DFT results

Ag2Hg2P2Se3S5 in P1 by DFT (r2SCAN) -> mean electronic relative permittivity 7.240, long-wavelength refractive index (mean over directions) 2.691
monoclinic La2HfZrO7 in Cm by DFT (r2SCAN) -> volume 18.1 Å³/atom
monoclinic Cu2CdGeSe3Te in Cm, +1% axial strain in the [010] direction by GW (G0W0 from r²SCAN) (remark: doubtful: the step to a band edge, which was taken from another method's bands, may not hold here) -> calculated band gap 0.27 eV
tetragonal TiCuAl in P4/nmm, lattice parameters set to VCuAl values by AM05 -> calculated band gap 0.00 eV
orthorhombic Sr2BeAs2 in Cmc21 by DFT (PBEsol) -> density of states within about 0.4 eV of the Fermi level 0.097 states/eV per atom
monoclinic Eu6STe5 in C2/m by DFT (r2SCAN) (remark: doubtful: it includes the strain energy of another functional's geometry) -> formation energy -2.02 eV/atom
tetragonal ordered Mg0.5Zn0.5S in I41/amd by hybrid DFT (HSE06) -> calculated band gap 2.03 eV
cubic Mn3Pt in Pm-3m by PBEsol+SOC -> density of states within about 0.2 eV of the Fermi level 1.228 states/eV per atom, largest spin moment on one atom 0.577 μB, largest orbital moment on one atom, in size 0.033 μB; vs experiment: ordered moment 3 μB (for Mn, give or take 0.3, at 77 K, by neutron diffraction, on a powder)